Computed values

orthorhombic iron ditelluride
functional: PET-MAD-S 1.6 (machine-learned potential)
V/N: 21.2 Å³/atom
experiment: volume = 21.44 Å³/atom (diffraction)

Li2TiMoO6 (R3), -3% biaxial strain in the (11-20) plane
functional: PET-OMAD-S+D3(BJ) (machine-learned potential)
V/N: 9.3 Å³/atom

trigonal In2NAs (P3m1), ε_biax = +0.5% in the (0001) plane
functional: MACE-MPA-0 (machine-learned potential)
V/N: 22.0 Å³/atom

Cr3Si-type Nb3Os
functional: PBE
V/N: 17.1 Å³/atom
experiment: volume = 16.93 Å³/atom (diffraction)